γ-Cu3Sn in No. 225 was studied in AM05, where its cell volume per atom equals 13.9 A^3/atom. As measured, Cu3Sn (Cmcm) has a volume of 14.29 Å³/atom (293 K, diffraction).
B1 niobium(IV) carbide was studied in HSE06, where its cell volume per atom equals 11.0 A^3/atom. When it is measured, the volume is 11.16 Å³/atom (diffraction).
Within MACE-MPA-0 (machine-learned potential), Hf5TaGeC3 in No. 156 is found to have a cell volume per atom of 16.1 A^3/atom.
TiNbSn2As2 in No. 99 (biaxially strained by +1.5% in the (001) plane) was studied in r²SCAN, where its cell volume per atom equals 20.4 A^3/atom.
Rh2Cd3 in No. 164 was studied in MACE-MPA-0 (machine-learned potential), where its cell volume per atom equals 19.9 A^3/atom.
Within PET-OMat-S (machine-learned potential), BiNbO4 in Cmc21 (+2% uniaxial strain along [100]) is found to have a cell volume per atom of 14.7 A^3/atom. Experiment gives unstrained BiNbO4 (P-1) a volume of 13.55 Å³/atom (diffraction).
Within PET-MAD-S 1.6 (machine-learned potential), β-NaFeO2-type zinc germanium dinitride is found to have a cell volume per atom of 11.3 A^3/atom. In experiments on it, the volume is 11.40 Å³/atom (diffraction).
Within PBEsol, MgZn3Hg2S2Se4 in No. 8 is found to have a cell volume per atom of 23.9 A^3/atom.
WRe2S2Se4 in No. 156 was studied in rev-vdW-DF2, where its cell volume per atom equals 19.6 A^3/atom.
Within PBEsol, Nb2Co3Sn2 in No. 160 is found to have a cell volume per atom of 15.4 A^3/atom.
Sc3RhGaAl2SnGe in Ima2 was studied in r²SCAN, where its cell volume per atom equals 18.3 A^3/atom.
Within r²SCAN, ZrRuFeSn in No. 215 is found to have a cell volume per atom of 15.8 A^3/atom.
Within r²SCAN, Ba2IrZnO6 in No. 225 is found to have a cell volume per atom of 13.3 A^3/atom.
Within TM, ordered Sn0.25Si0.75O2 in No. 65 is found to have a cell volume per atom of 8.9 A^3/atom.
CoNi3Cu2 in P3m1 (+2.4% uniaxial strain along [11-20]) was studied in EAM (force field), where its cell volume per atom equals 11.4 A^3/atom.
Co6CuAg in No. 25 (under 10 GPa) was studied in PBEsol, where its cell volume per atom equals 10.9 A^3/atom.
Within SevenNet-0 (machine-learned potential), Nb15Co in No. 65 is found to have a cell volume per atom of 17.8 A^3/atom.
LiGeBiSe3 in No. 8 was studied in PET-MAD-S 1.6 (machine-learned potential), where its cell volume per atom equals 24.2 A^3/atom.
Within rVV10, V5Ru3 in No. 123 (biaxially strained by +2.25% in the (001) plane) is found to have a cell volume per atom of 14.0 A^3/atom.
Nb3MoCo2Cu2 in P4mm was studied in r²SCAN, where its cell volume per atom equals 14.3 A^3/atom.
Within optPBE-vdW, Ba2MgCd4Al3 in No. 115 is found to have a cell volume per atom of 27.3 A^3/atom.
NbW3Mo in No. 42 (under 6 GPa) was studied in PET-OMat-S (machine-learned potential), where its cell volume per atom equals 16.1 A^3/atom.
Within HISS, γ-MoC in P-6m2 is found to have a cell volume per atom of 10.0 A^3/atom.
Cs2PtBi2 in No. 63 was studied in r²SCAN, where its cell volume per atom equals 42.0 A^3/atom.
As4SO7 in No. 2 was studied in r2SCAN+D3(BJ), where its cell volume per atom equals 16.3 A^3/atom.
Within rVV10, C16H10ZnN4O2 in No. 2 (under 4 GPa) is found to have a cell volume per atom of 8.6 A^3/atom.
Within r²SCAN, yttrium(III) fluoride (YF3) in No. 194 is found to have a cell volume per atom of 11.5 A^3/atom. When YF3 (Pnma) is measured, the volume is 11.95 Å³/atom (diffraction).
Within PBEsol, ordered Zr0.75Ti0.25O2 in No. 121 is found to have a cell volume per atom of 10.9 A^3/atom.
Within PBEsol, dialuminum triselenide (Al2Se3) in No. 109 is found to have a cell volume per atom of 27.2 A^3/atom. When Al2Se3 (Cc) is measured, the volume is 24.63 Å³/atom (diffraction).
Within r²SCAN, β′-TaRu (biaxially strained by -1% in the (100) plane) is found to have a cell volume per atom of 15.6 A^3/atom. Experimentally, unstrained TaRu (P4/mmm) has a volume of 15.79 Å³/atom (diffraction).
Ti3MoRu3Co in No. 99 was studied in HSE06, where its cell volume per atom equals 14.1 A^3/atom.
Within PBEsol, Hf3Sn in Pm-3m is found to have a cell volume per atom of 21.0 A^3/atom.